{"formula": "NaCuZrS3", "sg": "Cmcm", "xc": "r²SCAN", "reaction energy for loss of sulfur as a solid [eV/atom]": 1.24, "first-stage gravimetric sulfur release capacity [%]": 6.7}
{"formula": "Sn2Pd3RhGd2", "sg": "P-4m2", "xc": "PBE", "B0 [GPa]": 113}
{"formula": "Al3BO6", "sg": "P21", "xc": "r²SCAN", "magnetic moment per atom [μ_B/atom]": 0.00}
{"formula": "Ce2U4Co9B4", "sg": "P6/mmm", "xc": "r²SCAN", "mass per unit volume [g/cm³]": 12.26, "E_coh [eV/atom]": 5.32, "DOS at EF [per eV per atom]": 0.496}
{"formula": "BeF2", "sg": "P6_1", "xc": "HSE06", "computed direct band gap [eV]": 10.38}
{"formula": "YbSiH6", "sg": "C2/c", "xc": "PBE", "V/N [Å^3/atom]": 8.4}
{"formula": "TaLuBa2O6", "sg": "Fm-3m", "xc": "r2SCANh", "magnetic moment per atom [μ_B/atom]": 0.00}
{"formula": "NaEuPO4", "sg": "P-3m1", "xc": "r²SCAN", "mass per unit volume [g/cm³]": 4.88, "formation energy ΔEcp relative to the most competing phases [meV atom⁻¹]": 45, "E_coh [eV/atom]": 5.34}
{"formula": "IrPbLiF6", "sg": "I-4", "xc": "r²SCAN", "formation energy [eV/atom]": -2.23}
{"formula": "KAsF6", "sg": "Fm-3m", "xc": "HSE06", "computed electronic band gap [eV]": 8.39}
{"formula": "rhombohedral AlLaO3", "xc": "PBE", "B0 [GPa]": 180, "expt.": "bulk modulus = 177 GPa (rhombohedral perovskite, XRD)"}
{"formula": "SnAlPbBr7", "sg": "P3", "xc": "optB86b-vdW", "magnetic moment per atom [μ_B/atom]": 0.00}
{"formula": "LaAsS", "sg": "Pnma", "xc": "r²SCAN", "V/N [Å^3/atom]": 24.3}
{"formula": "Li5In2Te", "sg": "P3m1", "xc": "r2SCAN+rVV10", "mass per unit volume [g/cm³]": 3.93, "formation energy ΔEcp relative to the most competing phases [meV atom⁻¹]": 101, "E_coh [eV/atom]": 2.56, "DOS at EF [per eV per atom]": 0.19}
{"formula": "ThCdBr6", "sg": "P-31c", "xc": "r2SCAN+D4", "V/N [Å^3/atom]": 34.8}
{"formula": "Ag2BiTeI3", "sg": "Cm", "xc": "r2SCAN+rVV10", "formation energy [eV/atom]": -0.28}
{"formula": "ReSbO6", "sg": "Ima2", "xc": "r²SCAN", "mass per unit volume [g/cm³]": 4.96, "formation energy ΔEcp relative to the most competing phases [meV atom⁻¹]": 22, "E_coh [eV/atom]": 4.91}
{"formula": "SnK2F6", "sg": "P-3m1", "xc": "G0W0 with spin-orbit coupling", "computed electronic band gap [eV]": 10.41}
{"formula": "chalcopyrite BeSiP2", "xc": "r²SCAN", "mass per unit volume [g/cm³]": 2.46, "formation energy ΔEcp relative to the most competing phases [meV atom⁻¹]": -153}
{"formula": "CdEuBr4", "sg": "P2/m", "xc": "r2SCAN+rVV10", "remark": "the magnetic order is undecided", "magnetic moment per atom [μ_B/atom]": 1.17}
{"formula": "Pd2Nb5B12", "sg": "Immm", "xc": "r²SCAN", "magnetic moment per atom [μ_B/atom]": 0.00}
{"formula": "VO", "sg": "C2/m", "xc": "r2SCAN linear response", "Néel temperature in the mean-field approximation (linear response) [K]": 1365}
{"formula": "LiCrSnO4", "sg": "Imma", "xc": "r2SCAN+U", "mass per unit volume [g/cm³]": 5.10, "formation energy ΔEcp relative to the most competing phases [meV atom⁻¹]": 32}
{"formula": "AuNaCO3", "sg": "P6_3/mcm", "xc": "r²SCAN", "magnetic moment per atom [μ_B/atom]": 0.00}